DFT results

hcp Zr, (11-22)-oriented surface by r2SCAN+rVV10 → surface formation energy 2.09 J m⁻² [lab value: Zr (α (hcp), P63/mmc): mean surface energy 1.9 J/m²]
Sr<sub>2</sub>Al<sub>3</sub>Ge (No. 8) by r2SCAN → density 3.62 g/cm^3, crystal binding energy relative to isolated atoms 3.39 eV atom⁻¹, DOS at the Fermi level 0.446 per eV per atom
MgAgAs-type HfNiSn by r2SCAN (remark: another defect is cheaper) → lowest E<sub>f</sub> (antisite pair) 4.81 eV
ScRuGe (P-62m) by r2SCAN → calculated band gap E<sub>g</sub> 0.00 eV
AgCuCdSiS<sub>4</sub> (No. 7), (230)-oriented surface by r2SCAN (remark: perhaps lowered by a distortion) → surface formation energy 0.38 J m⁻²
Mo<sub>5</sub>Sb<sub>4</sub> (No. 87) by r2SCAN+rVV10 → density 9.12 g/cm^3, energy above the lowest-energy combination of other phases 58 meV atom⁻¹, crystal binding energy relative to isolated atoms 4.53 eV atom⁻¹, DOS at the Fermi level 0.56 per eV per atom
fergusonite LaNbO4 (C2/c) by r2SCAN → cell volume per atom 14.0 Å3/atom [lab value: volume 13.85 Å³/atom (diffraction)]
Hf<sub>2</sub>Ti<sub>3</sub>C<sub>4</sub> (No. 12), neutral C vacancy defect (Vac<sub>C</sub>) by r2SCAN → vacancy-induced change in total magnetic moment 0.00 μB
Ge2SiAs3 (C2/m) by optB86b-vdW → magnetic moment 0.00 μ_B/atom
LiVMoO<sub>6</sub> (No. 8), (201)-oriented surface by r2SCAN+rVV10 → semilocal EA 5.59 eV, semi-local DFT ionization potential (IP) 8.64 eV
ScFe15Pt40 (P1) by r2SCAN → magnetic moment 1.13 μ_B/atom
Hf<sub>8</sub>CN<sub>4</sub> (No. 166) by r2SCAN → bulk modulus K 205 GPa
Cu<sub>4</sub>SnP<sub>10</sub> (No. 160) by r2SCAN → cell volume per atom 18.1 Å3/atom
GaVO4 (I-4), Zr on Ga's site by the study of a defect in HSE06 (with r2SCAN's lattice and size correction) → donor level below the CBM (HSE06) 1.31 eV, HSE06 defect acceptor level above the VBM 4.34 eV, HSE06 depth of the defect's deepest level from the nearer band edge 1.31 eV
ordered Mg<sub>0.75</sub>Hg<sub>0.25</sub>Te (No. 215) by DD-RSH-CAM with spin-orbit coupling → calculated band gap E<sub>g</sub> 2.23 eV
post-spinel CdRh<sub>2</sub>O<sub>4</sub> by DD-r2SCANH with spin-orbit coupling → calculated band gap E<sub>g</sub> 1.90 eV